DFT results

compound	symmetry	case	method	remark	result	experimental value
baddeleyite-type titanium dioxide	P21/c, monoclinic	biaxially strained by +3% in the (001) plane	DFT-HSE06	doubtful: it relaxed to a cell whose proportions differ from the given one's by over 8%; without LO-TO splitting	highest phonon wavenumber at q = 0 (without LO–TO splitting) 842 1/cm	unstrained TiO2 (rutile, P42/mnm): highest zone-centre phonon 826 cm⁻¹ (Raman)
NbIrNiAl	F-43m, cubic	-	PET-OMat-S (machine-learned potential)	-	elastic tensor component C11 185.4 GPa; elastic tensor component C12 208.4 GPa; elastic tensor component C44 -86.81 GPa	-
YPO2S	P3m1	-	DFT (LDA)	-	V/N 14.4 Å³ per atom	-
LaCoP	I41md	+1.6% biaxial strain in the (001) plane, other dimensions held	PBEsol+DMFT	-	maximum PM-phase persistent d-shell moment 0.388 μB; largest equal-time local magnetic moment of any d shell 1.469 μB; ratio of the quasiparticle effective mass to the band mass 1.503	-
lithium monoboride	P63/mmc, hexagonal	-	PET-OMat-S (machine-learned potential)	-	V/N 10.8 Å³ per atom	-
Mg3Cd2ZnS6	P3m1, trigonal	-	r2SCAN+D3(BJ)-ATM	-	electron band mass 0.25 mₑ	-
MgAg2SiSe4	I-4	-	r2SCAN+rVV10	-	computed direct gap Eg,dir 1.667 eV	-
YSeI	Pmmn, orthorhombic	-	DD-r2SCANH	-	computed direct gap Eg,dir 3.895 eV	-
CaHfN2	R-3m	-	PET-MAD-S 1.6 (machine-learned potential)	-	E_form -1.85 eV atom⁻¹	-
BaCd2O3	P-3m1, trigonal	-	DFT-PBEsol	-	bulk elastic modulus 113 GPa	-
HfPdGe	P63mc, hexagonal	-	DFT-HSE06	doubtful: it includes the strain energy of another functional's geometry	E_form -0.90 eV atom⁻¹	-
MgZnAl	F-43m	-	DFT-r2SCAN	-	computed band gap Eg 0.00 eV	-
SrAuZnSi2	I-4m2, tetragonal	-	DFT-HSE06	-	computed band gap Eg 0.00 eV	-
ZrZnGa	F-43m, cubic	-	rMS-RPBEl	-	E_form -0.20 eV atom⁻¹	-
V4Ru6ZnIn	I4/mmm, tetragonal	-	PET-MAD-S 1.6 (machine-learned potential)	-	transverse wave speed cT in a polycrystalline solid 2.980 km s⁻¹; Debye temperature from elastic wave velocities 410.8 K	-
BaSr5S2Se4	C2/m, monoclinic	-	PET-OMAD-S (machine-learned potential)	-	bulk elastic modulus 45 GPa	-
wurtzite aluminum antimonide	-	-	DFT-PBEsol	-	V/N 29.2 Å³ per atom	AlSb (F-43m): volume 28.86 Å³/atom (diffraction)
Ru2Ni3Ag	P4/mmm, tetragonal	-	DFT-HSE06	-	wavenumber of the lowest-lying optical phonon at the Brillouin zone centre (negative if imaginary) 85.23 1/cm	-
WNi4	R-3m	-	PBEsol+DMFT	-	computed band gap Eg 0.00 eV	-
Mg2CaBN3	P63/mmc, hexagonal	biaxially strained by -0.5% in the (0001) plane	DFT-PBEsol	-	DOS near EF (about ±0.4 eV) 0.202 states/eV per atom; strain energy 0.408 meV per atom; average in-plane normal stress (+ tensile, − compressive) -0.948 GPa	-
Hf3Rh	Fm-3m, cubic	in the Nb3Rh lattice	HISS	-	computed band gap Eg 0.00 eV	-
LiYSe2	P3m1	-	DFT-PBEsol	-	E_form -1.69 eV atom⁻¹	-
IrRhZnAl	F-43m, cubic	-	OFR2	-	E_form -0.70 eV atom⁻¹	-
CaLaS2F	P4/nmm, tetragonal	-	PET-MAD-S 1.6 (machine-learned potential)	-	E_form -2.93 eV atom⁻¹	-
LiCuAl2Te4	I-4	-	PET-MAD-S 1.6 (machine-learned potential)	without LO-TO splitting	highest phonon wavenumber at q = 0 (without LO–TO splitting) 351 1/cm	-
CaInI3	Cmcm	-	HSE12+SOC	-	computed direct gap Eg,dir 3.877 eV	-
B2 MnPd	Pm-3m, cubic	biaxially strained by +2.4% in the (001) plane	DFT-HSE06	not the ground state	wavenumber of the lowest-lying optical phonon at the Brillouin zone centre (negative if imaginary) 184.0 1/cm	-
Hf2MnNi	Immm, orthorhombic	-	DFT (LDA)	-	DOS near EF (about ±0.4 eV) 0.801 states/eV per atom	-
Ta2RhRu	P4/mmm, tetragonal	-	DFT-HSE06	-	elastic tensor component C33 406.9 GPa; elastic tensor component C44 43.26 GPa; isotropic Poisson ratio (VRH) 0.396; polycrystalline longitudinal sound velocity 4.791 km s⁻¹; transverse wave speed cT in a polycrystalline solid 1.987 km s⁻¹; Debye temperature from elastic wave velocities 267.3 K	-
La2Cr2O3Se2	I4/mmm, tetragonal	-	DFT-r2SCAN	not the ground state; without LO-TO splitting	highest phonon wavenumber at q = 0 (without LO–TO splitting) 445 1/cm	-
KNa2ZnH5	Immm, orthorhombic	-	DFT-PBEsol	-	static dielectric constant κ 14.2	-
LiZrNO	P-6m2, hexagonal	-	MACE-MPA-0 (machine-learned potential)	-	elastic tensor component C44 100.6 GPa; isotropic Poisson ratio (VRH) 0.324	-